Al2Ta6O11 (No. 164) by DFT-HSE06 → calculated minimum direct band gap 2.04 eV
K4Ra2SnAs4 (No. 169) by DFT-HSE06 → calculated minimum direct band gap 1.09 eV
Cs2Li2PbO4 (No. 12) by DFT-r2SCAN → calculated minimum direct band gap 2.20 eV
FeScO2(OH)2 (No. 43) by r²SCAN+U → calculated minimum direct band gap 2.86 eV
β-BaZn2As2 by HSEsol → calculated minimum direct band gap 0.62 eV, ρ 6.20 g/cc, decomposition energy (negative if stable) 25 meV/atom
Ra2BaUO6 (No. 14) by DFT-PBEsol → calculated minimum direct band gap 2.20 eV
Na4MgCo2O7 (No. 5) by r²SCAN+U → calculated minimum direct band gap 1.92 eV
FeF2 (No. 10) by r²SCAN+U → calculated minimum direct band gap 2.83 eV
CdScZrF9 (No. 156) by DFT-r2SCAN → calculated minimum direct band gap 6.88 eV
RbIF6 (No. 225) by DFT-HSE06 → calculated minimum direct band gap 5.50 eV, ρ 2.41 g/cc, decomposition energy (negative if stable) -36 meV/atom
Cs2SbF5 (Cmcm) by DFT-HSE06 → calculated minimum direct band gap 6.32 eV
CaCN2 (No. 140) by DFT-HSE06 → calculated minimum direct band gap 4.40 eV
MgSiF6 (No. 148) by DFT-HSE06 → calculated minimum direct band gap 10.42 eV
Sr2C2S (No. 67) by DFT-HSE06 → calculated minimum direct band gap 2.76 eV
Mn2O(BO3) (No. 14) by r²SCAN+U → calculated minimum direct band gap 1.33 eV
HgAuSBr (No. 62) by DFT-HSE06 → calculated minimum direct band gap 2.48 eV
SbSI (Pnma) by DFT-HSE06 → calculated minimum direct band gap 2.36 eV [measured: smallest direct gap 1.88 eV (paraelectric, along c, 298 K, E parallel to c, absorption edge)]
AcOBr (No. 129) by DFT-HSE06 → calculated minimum direct band gap 5.36 eV
EuLuCuS3 (Cmcm) by DFT-r2SCAN → calculated minimum direct band gap 0.22 eV
IrSi3As3 (R3c) by DFT-HSE06 → calculated minimum direct band gap 1.27 eV [measured: IrSi3As3 (Cm): smallest direct gap 1.55 eV (powder, diffuse reflectance)]
BeZrN2 (No. 14) by DFT-HSE06 → calculated minimum direct band gap 3.18 eV
CaCO3 (P21/m) by DFT-HSE06 → calculated minimum direct band gap 6.54 eV
BeIn2Te4 (I-4) by DFT-HSE06 → calculated minimum direct band gap 1.76 eV
KOsO3 (No. 148) by DFT-HSE06 → calculated minimum direct band gap 2.21 eV